YPd2Al (P63/mmc): calculated and measured properties

Lattice constant a. Calculations give 4.348 Å with r2SCAN. Measurements give 4.339 Å (single crystal, single-crystal X-ray diffraction).

Lattice constant c. Calculations give 9.142 Å with r2SCAN. Experiment gives 9.105 Å (single crystal, single-crystal X-ray diffraction).